First-principles data

Calculations on Ag substituting for Zn in orthorhombic ZnSiN2 (Pna21) (1 in 8) with vdW-DF-C09 (remark: doubtful: the moment doesn't fit the electron count, so bands are partly filled on this k-mesh) yield a calculated widest gap in the density of states around EF of 2.599 eV and a calculated ε(lowest unoccupied) − ε(highest occupied) of 0.000 eV.
Calculations on the (100) LaSc2Ga4 surface (Immm) (4.1 Å film) with DFT-PBEsol yield a calculated band-gap energy of 0.00 eV.
Calculations on the (11-20) sodium hydrosulfide surface (R3m) (11.1 Å film) with hybrid DFT (HSE06) yield an extent of the slab's atomic coordinates along the surface normal of 10.13 Å and a shortest interatomic distance of 1.346 Å.
Calculations on TaW (P-1) with DFT (r2SCAN) yield a unit-cell edge length a of 5.352 Å, a lattice parameter b of 5.598 Å, a lattice parameter c of 9.534 Å, a ρ_calc of 18.01 g cm⁻³, a mean nearest-neighbour distance of 2.746 Å and a shortest interatomic distance of 2.716 Å.
Experimentally, MnPtGe (P-62c) has a saturation moment per atom of 1.1 μB (powder, 1.8 K, SQUID magnetometry). With DFT (r2SCAN), we obtain for MnPtGe (P-6m2) a net magnetization of 1.32 μ_B/atom.
With r²SCAN+D3(BJ)-ATM, we obtain for the (110) calcium silicon nitride surface (I-42d) (7.4 Å film) a valence band maximum below the vacuum level of 4.58 eV.
With hybrid DFT (HSE06), we obtain for an Ag-on-In substitution in CrCo2In (Fm-3m) (1 in 8) an average DOS within approximately ±0.4 eV of the Fermi level of 0.407 states/eV per atom, a spin polarization near the Fermi level of 16.51 %, a net spin magnetic moment per cell of 52.23 Bohr magnetons and a maximum local spin moment of 3.153 Bohr magnetons.
Calculations on a Bi-on-Sr substitution in strontium peroxide (Cmcm) (1 in 12) with optB86b-vdW yield a net spin magnetic moment per cell of 1 Bohr magnetons and a maximum local spin moment of 0.261 Bohr magnetons.
Calculations on a sheet of In2Te5 (C2/m) (4 layers) with HSE06+D3 yield an electron affinity of 3.88 eV.
Calculations on theta-tantalum nitride with DFT-PBEsol yield an average DOS within approximately ±0.4 eV of the Fermi level of 0.062 states/eV per atom.
Calculations on a neutral Ga-on-P antisite (site 2 of 7) in InGa2Al4P7 (Imm2) (28-atom cell) with DFT-PBEsol (remark: doubtful: the moment doesn't fit the electron count, so bands are partly filled on this k-mesh) yield a net spin magnetic moment per cell of 0.999 Bohr magnetons and a maximum local spin moment of 0.171 Bohr magnetons.
With DFT-PBEsol, we obtain for RhPdAs (P-62m) an average DOS within approximately ±0.2 eV of the Fermi level of 0.280 states/eV per atom, a shear modulus (VRH average) of 60.46 GPa, a polycrystalline Young's modulus (Hill) of 165.1 GPa, an elastic tensor component C11 of 287.1 GPa, an elastic tensor component C12 of 191.9 GPa and an elastic tensor component C13 of 167.1 GPa.
Calculations on KNa2CrO4 (I-42m) with PET-OMat-S (machine-learned potential) yield a shear modulus (VRH average) of 18.46 GPa, a polycrystalline Young's modulus (Hill) of 47.97 GPa, an elastic tensor component C11 of 89.83 GPa, an elastic tensor component C12 of 23.39 GPa, an elastic tensor component C13 of 32.19 GPa and an elastic tensor component C33 of 37.04 GPa.
With r²SCAN+rVV10, we obtain for La2Sc4As2S (Cm) a volume per atom of 23.9 Å³/atom.
Calculations on the (100) surface of HfZrSn (Pnma) (11.7 Å film) with DFT (r2SCAN) yield a calculated band-gap energy of 0.00 eV.
With r²SCAN+D3(BJ), we obtain for an In-on-Zr substitution (site 1 of 2) in ordered Hf0.25Zr0.5Ti0.25Se2 (P3m1) (1 in 8) a unit-cell edge length a of 3.728 Å, a lattice parameter c of 24.35 Å, an average distance from the dopant site to its 6 nearest neighbors of 2.731 Å and a relative change in volume per atom of -0.530 %.
With HSE12, we obtain for the (100) Na3GaI4 surface (I4/mmm) (16.0 Å film) a calculated band-gap energy of 3.28 eV.
With MS0, we obtain for a La-on-Sc substitution (next to 1 Co, 4 Rh, 6 Sc and 3 Zn) in Sc4Rh2CoZn (R-3m) (1 in 16) (remark: doubtful: it includes the strain energy of another functional's geometry) a substitutional energy of 1.30 eV.
Calculations on LaCrCl2F4 (I4/mmm) with hybrid DFT (HSE06) (remark: doubtful) yield a harmonic average of the effective mass of holes over crystal directions of 3.058 m₀.
With BEEF-vdW, we obtain for the (0001) surface of MnFe2Ni2 (R-3m) (8.0 Å film) a work function φ of 4.67 eV.
With MGGAC, we obtain for Sc3InO2 (Pmmn) an average DOS within approximately ±0.4 eV of the Fermi level of 0.312 states/eV per atom.
With optB88-vdW, we obtain for an isolated sheet of ordered MoS1.2Se0.8 (Cm) (2 layers) an electron affinity of 4.39 eV.
With hybrid DFT (HSE06), we obtain for FePt2 (I4/mmm) a calculated band-gap energy of 0.00 eV.
Calculations on the (010) HfNiGe surface (Pnma) (5.7 Å film) with DFT (r2SCAN) yield a mean nearest-neighbour distance of 2.470 Å, an extent of the slab's atomic coordinates along the surface normal of 4.284 Å and a shortest interatomic distance of 2.306 Å.